First-principles data

Crystal; Symmetry; Case; Theory; Remark; Result; experiment
Ta5Hf3C8; R-3m, rhombohedral; -; rev-vdW-DF2; -; electronic DOS in a window of about ±0.4 eV centered on the Fermi energy 0.263 states/eV per atom; -
KBiSn2O6; Pmm2, orthorhombic; -; MACE-MPA-0 (machine-learned potential); -; enthalpy of formation -1.66 eV/atom; -
TiSi2O6; C2; +1.5% biaxial strain in the (001) plane, other dimensions held; rigid-ion Morse (force field); -; "strain energy per atom 1.356 meV per atom; half-trace of the in-plane stress tensor (compression negative) 1.006 GPa"; -
SnMoS4; Imma, orthorhombic; -; SevenNet-0 (machine-learned potential); -; cell volume per atom 22.6 Å^3/atom; -
IrTe2; Pa-3, cubic; +1.5% uniaxial strain along [111]; PET-MAD-S 1.6 (machine-learned potential); -; cell volume per atom 23.3 Å^3/atom; unstrained IrTe2 (C2): volume 23.77 Å³/atom (100 K, diffraction)
HfTiZr2O8; P-42m, tetragonal; -1.5% uniaxial strain along [001]; PET-MAD-S 1.6 (machine-learned potential); -; cell volume per atom 10.8 Å^3/atom; -
SrNbO2S; P4/mmm, tetragonal; -; PBE; doubtful: it includes the strain energy of another functional's geometry; enthalpy of formation -2.25 eV/atom; -
half-Heusler ZrCoAs; -; -; PBEsol; without LO-TO splitting; highest Γ-point phonon frequency 258 cm⁻¹; -